Compound; Space group; Case; experiment; Theory; Remark; Theoretical band gap [eV]
GeBiInTe4; I-4m2; at 4 GPa; -; PBEsol; -; 0.00
Zn2SbI; P3m1, no. 156; -; -; LDA; -; 0.00
BiSb3Se4Te2; Pm; +3% biaxial strain in the (001) plane; -; optB88-vdW; -; 0.20
Rb2WCl3I3; R3m, no. 160; -; -; PBE; -; 0.00
CaHfAs2; R-3m, no. 166; -; -; RPBE; -; 0.00
CrNbS4; Cmmm, no. 65; ferromagnetic; -; PBEsol; -; 0.00
tungsten ditelluride; -; nanosheet, +3% in-plane biaxial strain; -; LDA; -; 0.91
Co3Pt2Ni3; P-4m2, no. 115; +2% equibiaxial strain in (001); -; LDA; -; 0.00
SnZrSe2Te2; -; nanosheet, +1.2% in-plane biaxial strain; -; PBE; -; 0.00
HfZr4C2N3; R-3m, no. 166; +3.6% axial strain in the [0001] direction; -; r2SCAN+rVV10; -; 0.00
ordered AlP0.75As0.25; I-42m, no. 121; (001) in-plane biaxial strain of +1%, no out-of-plane cell relaxation; -; HSE06@PBE; -; 2.12
InB5As6; Amm2, no. 38; P = 1.5 GPa; -; LDA; -; 0.00
α-gallium arsenate; P3_121, no. 152; +2% equibiaxial strain in (0001); -; PBE; -; 2.99
ordered Sr0.5Ca0.5F2; R-3m, no. 166; -; -; PBEsol; -; 6.85
ordered HgSe0.8Te0.2; I-4m2, no. 119; uniaxial ε_[001] = +2%, ε⊥ = 0; -; B3LYP; -; 0.00
Ba8NBi4F; C2/m; -; -; HSE06@PBE; doubtful: the step to a band edge, which was taken from another method's bands, may not hold here; 1.04
Te; Pm-3m; +2% biaxial strain in the (001) plane; unstrained Te (P3121): band gap 0.33 eV (0 K, direct); rSCAN; -; 0.00
Ga3As3H2; -; nanosheet; -; PBEsol; -; 0.73
ErAl2Ge2; P-3m1, no. 164; -; -; r2SCAN; -; 0.00
aluminum titanate; Cmc2_1, no. 36; +1% axial strain in the [010] direction; -; PBEsol; -; 3.26
CoPdSi2; P2_1, no. 4; -4.5% equibiaxial strain in (001); -; revTPSS; -; 0.00
InAlGa2As2Bi2; Pm, no. 6; keeping the InAlGa2As2Sb2 lattice; -; HSE06; doubtful: the step to a band edge, which was taken from another method's bands, may not hold here; 0.00
La2SSe2; P-6m2, no. 187; -1% equibiaxial strain in (10-10); -; PBE; -; 1.28
alpha-cristobalite silica; P4_12_12, no. 92; -; SiO2 (quartz, P3121): band gap 9.0 eV (approximate); PBE+D3(BJ); -; 5.62
Rb2BrCl; P4/mmm; -; -; r2SCAN+rVV10; -; 5.20
Sr3HfSnO7; I4mm, no. 107; +0.75% equibiaxial strain in (001); -; revPBE; -; 2.99
LaAg; Pm-3m, no. 221; keeping the LaHg lattice; unstrained LaAg (Pm-3m): band gap 0 eV (a metal, no gap); r2SCAN; -; 0.00
CrMnPGe; P3m1, no. 156; -; -; PBEsol; not the ground state; 0.00
Zn3InAlO6; R3m, no. 160; P = 3 GPa; -; PBE; -; 0.19
TiTaRuAl; P4mm, no. 99; -; -; SCAN; -; 0.00
cubic antiperovskite lithium oxychloride; -; -; -; PBEsol; -; 4.88
cesium hexafluorosilicate; Fm-3m, no. 225; P = 5 GPa; -; HSE06@PBE; -; 10.25